Simulation summary

Formula	Symmetry	System	Theory	V/N [Å^3/atom]	experiment
ScCrF₆	Fm3̄m, no. 225	-	DFT-r2SCAN	15.0	-
FeF₂	C2/m, no. 12	-	r2SCAN+U+rVV10	12.3	FeF2 (P42/mnm): volume 12.16 Å³/atom (diffraction)
Sb₂O₂S	I4/mmm, no. 139	-	DFT-r2SCAN	16.1	-
LiReO₄	P31c, no. 159	-	r2SCAN+rVV10	22.0	LiReO4 (P-1): volume 14.47 Å³/atom (diffraction)
LiCo₂Ga₄	I4/mmm, no. 139	-	DFT-PBE	13.8	-
NiZnAs	F4̄3m, no. 216	-	DFT-r2SCAN	14.8	-
LiSrAs	Pnma	-	DFT-r2SCAN	23.2	volume 23.13 Å³/atom (295 K, diffraction)
ZrFe4Al8	I4/mmm	no spin	DFT-r2SCAN	13.6	-